Gd3Pt2Au4In3 (I4/mmm) by r²SCAN → largest local moment 7.07 μB, net magnetization 0.34 T, absolute value of the spin polarization at E$_{F}$ 1 %
Rb2SnI6 (Fm-3m) by r2SCAN+rVV10 → cell volume per atom 42.3 A^3/atom; vs expt.: volume = 43.36 Å³/atom (diffraction)